Computed values

(1 0 0) Ir₂Ca₃B surface (space group C2/c), 9.0 Å film; DFT (r2SCAN); mean distance to the nearest neighbour 2.286 Å; distance between the film's outermost nuclei 7.700 Å; shortest distance between two atoms 1.892 Å
Ni₃IrZr₂Si₄ (space group P4̄m2), neutral Ir vacancy defect, 40-atom cell, from the pure elements; hybrid DFT (HSE06) (remark: doubtful: it includes the strain energy of another functional's geometry); formation energy 2.51 eV
GaAuSe₂ (space group P4₂/m); r2SCAN+SOC (remark: doubtful); hole mass (harmonic mean over directions) 1.711 m_e
LaIrRhSb2 (space group P4/nmm); DFT (r2SCAN); lattice constant a 4.603 Å; lattice constant c 10.35 Å; density 10.27 g/cm³; mean distance to the nearest neighbour 2.787 Å; shortest distance between two atoms 2.607 Å
Ge₄Se₅O₃ (space group P1); DFT (PBEsol) (remark: doubtful); hole mass (harmonic mean over directions) 0.850 m_e
Cu2MnSiS4 (space group I-42m), (100) surface, 7.9 Å film; DFT (PBEsol); surface energy 0.98 J/m²
Ga₃Co₄V, film with its surfaces parallel to the (100) planes, about 8 Å thick ({110} on the underlying cubic axes); DFT-LDA; calculated band gap 0.00 eV
Ba3La4O9 (space group R3); SCAN (remark: doubtful: it includes the strain energy of another functional's geometry); formation energy -3.40 eV per atom
Ir₇Sc₄Ge₆ (space group Im3̄m), Ti substituting for Sc, 1 in 8; DFT (PBEsol); density of states within about 0.4 eV of the Fermi level 0.428 states/eV per atom
(1 1 0) CrCs₄Te₄ surface (space group I4̄2m), 10.6 Å film; hybrid DFT (HSE06) (remark: doubtful: the step to a band edge, which was taken from another method's bands, may not hold here); ionization potential 4.11 eV
Al4N2PAs (space group P3m1), neutral Li interstitial, 32-atom cell, from the pure elements; rev-vdW-DF2 (remark: doubtful: it includes the strain energy of another functional's geometry); formation energy 0.70 eV
alpha-silver aluminum oxide, As substituting for Al, 1 in 16; DFT (PBEsol); substitution energy 6.31 eV
ordered Ga₀.₂Al₀.₈As₀.₆Sb₀.₄ (space group I4̄m2), Ge substituting for Al (site 1 of 2), 1 in 20; r2SCAN+D3(BJ) (remark: doubtful: it includes the strain energy of another functional's geometry); substitution energy 1.63 eV
(1 0 0) neptunium diarsenide surface (space group P4/nmm), 9.8 Å film; PBEsol+SOC; work function 3.92 eV
(1 0 0) Al₂Ga₂Mn₃ surface (space group C2/m), 8.1 Å film; DFT (r2SCAN); surface energy 1.52 J/m²
HfS₂Br₂, Te substituting for S (site 2 of 2) in a sheet, 1 in 12; DFT (PBEsol); ionization potential 5.84 eV
Ir₄MgSr₂Sb₃ (space group C222), Pd substituting for Ir (site 1 of 3), 1 in 12; r2SCAN+SOC; density of states within about 0.4 eV of the Fermi level 0.510 states/eV per atom
neptunium diboride (space group P6/mmm), neutral B vacancy defect, 24-atom cell, B-rich; hybrid DFT (HSE06) (remark: doubtful: it includes the strain energy of another functional's geometry); formation energy 2.38 eV
CsRbNiCl5 (space group Imm2); hybrid DFT (HSE06); largest spin moment on one atom 0.828 μB
Mg3Cd3STe5 (space group P3m1), neutral Cd vacancy (next to 4 Te), 48-atom cell, from the pure elements; hybrid DFT (HSE06) (remark: doubtful: it includes the strain energy of another functional's geometry); formation energy 3.47 eV
Sn3Ge7Si2 (space group Cm), neutral Sn vacancy (site 2 of 3), 36-atom cell, from the pure elements; DFT (PBEsol); formation energy 2.13 eV
Ga₅InNP₄As (space group R3); hybrid DFT (HSE06); hole mass (harmonic mean over directions) 0.267 m_e; energy of mixing from In6NP4As and Ga6NP4As in the R3 structure 2.814 meV/atom
strontium orthostannate (space group Pbam), neutral Sr interstitial, 28-atom cell; DFT (r2SCAN); calculated widest gap near the Fermi level 0.562 eV; calculated gap between filled and empty levels 0.405 eV [measured: undoped Sr2SnO4 (Cmce): optical gap = 4.6 eV (roughly, at an unstated temperature, by optical absorption)]
BaSeS (space group Cmcm), two-dimensional crystal, 2 layers; HSE06+D3; cleavage energy 0.25 J/m²
Pd2Si (space group P-62m), Mn substituting for Si (site 1 of 2), 5.56% Mn; MS-PBEl; density of states within about 0.4 eV of the Fermi level 0.262 states/eV per atom; spin polarisation near the Fermi level 3.43 %; net spin moment of the cell 4.747 μB; largest spin moment on one atom 4.154 μB
ordered PbS₀.₂Se₀.₄Te₀.₄ (space group I4mm); GAM (remark: doubtful); mean electronic relative permittivity 18.77; long-wavelength refractive index (mean over directions) 4.332
GaB₂NAs₂ (space group P3m1), neutral B vacancy defect (next to 1 N), 54-atom cell, from the pure elements; DFT (PBEsol) (remark: doubtful); formation energy 2.06 eV
Nb2Co2In (space group P4/mbm), (100) surface, 10.5 Å film; DFT (r2SCAN); surface energy 2.26 J/m²
Al₃Ga₂In₂Sb₇ (space group P1); GW (G0W0@r2SCAN); calculated widest gap near the Fermi level 1.194 eV; calculated gap between filled and empty levels 1.194 eV
Ba3Mg2In7 (space group C2/m), neutral In vacancy (6-fold site), 36-atom cell; r2SCAN+SOC; density of states within about 0.4 eV of the Fermi level 0.445 states/eV per atom
orthorhombic lanthanum cuprate, Ga substituting for Cu, 1 in 4; DFT (r2SCAN); density of states within about 0.4 eV of the Fermi level 0.080 states/eV per atom
CoTa₄P (space group I422); DFT-LDA; density of states within about 0.4 eV of the Fermi level 0.702 states/eV per atom